TiCrFe2Ir2Al2 [P-4m2] by WC (remark: not the ground state) -> ΔEf -0.51 eV per atom
AgAuCl₆ [P312] by PET-MAD-S 1.6+D3(BJ) (machine-learned potential) -> atomic volume 23.2 Å³ per atom
MoTa₄SSe₉ [R3m], (0001) in-plane biaxial strain of +2.4%, no out-of-plane cell relaxation by DFT-r2SCAN -> average DOS within approximately ±0.4 eV of the Fermi level 0.534 states/eV per atom
FeB [Pnma], spins ferromagnetic by DFT-PBEsol -> average DOS within approximately ±0.2 eV of the Fermi level 0.801 states/eV per atom, spin polarisation near the Fermi level -77.62 %, largest local spin magnetic moment μ_spin 1.161 μB [observed: FeB (Pnma): ordered moment 1.1 μB (for Fe, 4 K, magnetisation)]
Cu₃Au₄Fe [Pmmm] by PET-OMat-S (machine-learned potential) (remark: without LO-TO splitting) -> highest-frequency Γ mode without LO–TO splitting 206 cm⁻¹
Cr₃Ta₂C₂N₃ [P3m1], (0001) in-plane biaxial strain of -2.25%, no out-of-plane cell relaxation by rSCAN -> average DOS within approximately ±0.2 eV of the Fermi level 0.220 states/eV per atom
NiTaSi₃ [P2/m] by DFT-r2SCAN -> atomic volume 14.2 Å³ per atom
kyanite (Al₂SiO₅) [P1̄], [010] axis strained uniaxially by +1.5% by DFT-r2SCAN -> CBM effective mass 0.42 mₑ
HfS₃ (hafnium trisulphide) [Cmcm] by DFT (LDA) -> computed minimum direct band gap 0.778 eV [observed: HfS3 (monoclinic ZrSe3-type, P21/m): smallest direct gap 2.3 eV (nanostructure, UV-vis-NIR absorption)]
ZrGeO₄ (zirconium orthogermanate) [I4₁/a], +6.75% [100]/[001] shear strain by DFT-HSE06 -> computed VBM–CBM gap 5.78 eV
Al₂CuTi₂ [I4mm], biaxial ε∥ = +1%, (001) plane by DFT-r2SCAN -> atomic volume 15.1 Å³ per atom
Rh2ZnPtBi8 [I4/mmm] by PET-OMat-S (machine-learned potential) -> Hill shear modulus 18.38 GPa, Hill-averaged Young's modulus 50.38 GPa, stiffness matrix element C11 109.3 GPa, stiffness matrix element C12 44.92 GPa, stiffness matrix element C13 43.52 GPa, stiffness matrix element C33 100.6 GPa
Al₃PtW₂ [R3̄m], at the lattice parameters of Ta₂PtAl₃ by r2SCAN+SOC -> average DOS within approximately ±0.2 eV of the Fermi level 0.469 states/eV per atom
TaBa₅Sb₃O₁₅ [P3m1] by MACE-MPA-0 (machine-learned potential) -> bulk modulus B0 107 GPa
LaMgNO [Pca2₁] by SevenNet-0 (machine-learned potential) -> ΔEf -2.01 eV per atom
C4H16Cl6N2Pt [Immm], -0.8% uniaxial strain along [100] by rVV10 (remark: doubtful) -> CBM effective mass 1.48 mₑ
SnZnCdSe₄ [I4̄] by TPSS -> CBM effective mass 0.13 mₑ
HFeOSe [Pm], biaxial ε∥ = -3%, (010) plane by PET-OMat-S (machine-learned potential) (remark: doubtful: it relaxed to a cell whose proportions differ from the given one's by over 8%) -> atomic volume 14.5 Å³ per atom
TaNb2Si3Ge3 [C2] by DFT-HSE06 -> atomic volume 15.2 Å³ per atom
PdGeF₆ [R3̄m] by DFT-PBEsol (remark: doubtful) -> lowest zone-centre optic mode frequency (negative when imaginary) -53.03 cm⁻¹
Ba₂ZnAsBi [P2₁/m], biaxial ε∥ = -3%, (010) plane by DFT-PBEsol -> E_strain 10.58 meV per atom, ⟨σ∥⟩ (tension positive) -1.605 GPa
ZnCoRhTa [I4̄m2] by DFT-HSE06 -> average DOS within approximately ±0.2 eV of the Fermi level 0.248 states/eV per atom, mean Fermi velocity ⟨vF⟩ 7.582 10⁵ m/s
WSbS₅ [C2/c] by DFT-PBEsol -> lowest zone-centre optic mode frequency (negative when imaginary) -80.84 cm⁻¹
Ge (germanium) [P6/mmm] by DFT-HSE06 -> computed VBM–CBM gap 0.00 eV